Simulation summary

Task: estimate the AM05 result for chalcopyrite silver aluminum sulfide.
Answer: volume 20.8 Å³/atom
In experiments on it, the volume is 20.80 Å³/atom (diffraction).

Q: What does SCAN give for Ga3Al3As4Sb2 (P3m1, no. 156) (remark: doubtful: the gap is so narrow that the bands may be crossed or inverted)?
A: The calculated band gap is 0.04 eV.